Computed values

| Compound | Symmetry | Functional | Volume [Å³/atom] | measured |
|---|---|---|---|---|
| strontium carbonate | R3m, #160 | LDA | 11.9 | SrCO3 (Pnma): volume 12.76 Å³/atom (diffraction) |